Computed values

DFT (r2SCAN) gives Co [Fm-3m] a V/N of 11 Å³ per atom. Measurements on Co (Fm-3m) find a volume of 11.17 Å³/atom (diffraction).
DFT (LDA) gives Ta3VC4 [Pmmm, #47] an enthalpy of formation of -0.7 eV per atom.